First-principles data

Compound  Symmetry  System  Method  Remark  Result  experimental value
HfSi4Ti2Zr  Pm  -  PET-OMat-S (machine-learned potential)  -  heat of formation -0.81 eV/atom  -
AgLi2PS4  I-42m  -  HSE06  -  calculated min. direct gap 3.799 eV  -
MgS4SeZn4  R3m  +3% biaxial strain parallel to (0001), zero out-of-plane strain  optB86b-vdW  -  calculated E_gap 1.44 eV  -
Ti3N  Cmmm  on the lattice of Ti3O  r2SCAN  -  DOS near EF (about ±0.2 eV) 0.583 states/eV per atom; average Fermi velocity 3.104 10⁵ m/s; unscreened plasma energy averaged over polarisation directions 3.786 eV; ρ0λ averaged over transport directions 13.42 10⁻¹⁶ Ω m²  -
Cd4Mg2S5Se  Pmm2  -  BEEF-vdW  -  orientationally averaged effective hole mass (harmonic average) 0.519 m_e  -
Cd3Hg2S4Te  R3m  -  PBEsol  -  G_VRH 15.13 GPa; Young's modulus (Voigt–Reuss–Hill average) 41.59 GPa; elastic modulus C11 80.70 GPa; elastic modulus C12 44.47 GPa; elastic modulus C13 39.81 GPa; elastic modulus C33 88.08 GPa  -
Ti4ZnInN2  P-6m2  -3% uniaxial strain along [1-100]  PBEsol  -  cell volume per atom 13.2 Å^3/atom  -
Ag2MgSe4Sn  I-42m  +1% equibiaxial strain in (100)  SevenNet-l3i5+D3(BJ) (machine-learned potential)  -  strain-induced change in total energy 0.449 meV per atom; average of the two in-plane principal stresses (tension taken as positive) 0.262 GPa  -
Na2O4RbSb  I-42m  -  r2SCAN+D3(BJ)  without LO-TO splitting  highest Γ-point phonon frequency 723 cm^-1  -
B2CoIrSr  I-4m2  -  r2SCAN  -  DOS near EF (about ±0.2 eV) 0.198 states/eV per atom  -
CsLiMgTe2  I-4m2  -  r2SCAN  -  cell volume per atom 34.1 Å^3/atom  -
Ga4HfPt2Zr  Amm2  -  PBEsol  without LO-TO splitting  highest Γ-point phonon frequency 251 cm^-1  -
CsLiAg2Br4  I222  -  mBEEF  -  cell volume per atom 35.2 Å^3/atom  -
AgAuLa4Rh4  C2/m  -  PBEsol  -  calculated E_gap 0.00 eV  -
half-Heusler CdLiSb  -  -  HSE06  -  calculated min. direct gap 1.031 eV  -
Al2CuRu  Fm-3m  with the lattice vectors of Ti2RuCu  r2SCAN  -  resistivity ρ at 300 K 14.3 μΩ cm  -
RhPt2NiAl4  Cmmm  -  PET-OMat-S (machine-learned potential)  -  G_VRH 51.28 GPa; Young's modulus (Voigt–Reuss–Hill average) 140.3 GPa; ν (Hill average) 0.368; longitudinal sound velocity vl (polycrystalline) 4.962 km/s; S-wave velocity of the polycrystalline material 2.269 km/s; Debye characteristic temperature from elastic data 317.8 K  -
Fe4NbRu  F-43m  -  PBEsol  -  elastic modulus C44 141.1 GPa; highest spin moment of any atom 1.466 Bohr magnetons; ν (Hill average) 0.274; longitudinal sound velocity vl (polycrystalline) 6.389 km/s; S-wave velocity of the polycrystalline material 3.566 km/s; Debye characteristic temperature from elastic data 516.5 K  -
M-yttrium tantalate  C2/c  +1% strain applied along the [100] axis  PBE0  -  cell volume per atom 12.3 Å^3/atom  unstrained YTaO4 (P2/c): volume 12.21 Å³/atom (diffraction)
Ag3TaZn2  P4/mmm  -  r2SCAN  -  density ρ 10.91 g cm⁻³; average nearest-neighbor distance 2.772 Å; lattice constant a 2.858 Å; unit-cell parameter c 11.84 Å; average distance from the Ag site to the atoms in its nearest-neighbour shell 2.930 Å  -
GdO2Sc  R-3m  -  r2SCAN  -  lowest zone-centre optic mode frequency (negative when imaginary) 80.91 cm^-1  -
Ru3Zr5  P4/mmm  -2.25% strain applied along the [110] axis  r2SCAN  without LO-TO splitting  highest Γ-point phonon frequency 251 cm^-1  -
CaZnGa2Al  I-4m2  +1.5% biaxial strain in the (001) plane  r2SCAN  -  lattice constant a 4.221 Å; unit-cell parameter c 10.97 Å; density ρ 4.620 g cm⁻³; average nearest-neighbor distance 2.671 Å; minimum first-shell coordination distance d_min of Zn 2.594 Å; longest Zn–X distance (X = first-shell neighbor) 2.594 Å  -
ScPd2AgGa2  P-3m1  -  r2SCAN  -  cell volume per atom 16.4 Å^3/atom  -
AsO5Ta  P4/nmm  -  SevenNet-0 (machine-learned potential)  -  incompressibility 119 GPa  -
Mo3S3Se2Te  P3m1  -  r2SCAN  doubtful: it includes the strain energy of another functional's geometry  heat of formation -0.52 eV/atom  -
YLuOs4Si4  Cmmm  -  PET-OMAD-S (machine-learned potential)  -  heat of formation -0.69 eV/atom  -
LaSiZn  P-6m2  +3% equibiaxial strain in (0001)  r2SCAN  without LO-TO splitting  highest Γ-point phonon frequency 278 cm^-1  -
MgPdTiZr  Cmm2  -  r2SCAN  -  density ρ 5.945 g cm⁻³; average nearest-neighbor distance 2.783 Å; mean interatomic distance between titanium and its 13 nearest neighbouring atoms 2.938 Å  -
CaMgRh2N2  P4/mmm  -  r2SCAN  -  DOS near EF (about ±0.4 eV) 0.470 states/eV per atom; frequency of the highest optical mode at Γ in the computed cell 810.8 cm^-1  -
Ag5AuFr2S4  C2/m  -  r2SCAN  -  cell volume per atom 32.1 Å^3/atom  -
BeCu2F8Mg  P-1  -  HSE06  doubtful: two programs disagree under PBEsol  average nearest-neighbor distance 1.811 Å; lattice parameter b 5.256 Å; unit-cell parameter c 5.600 Å  -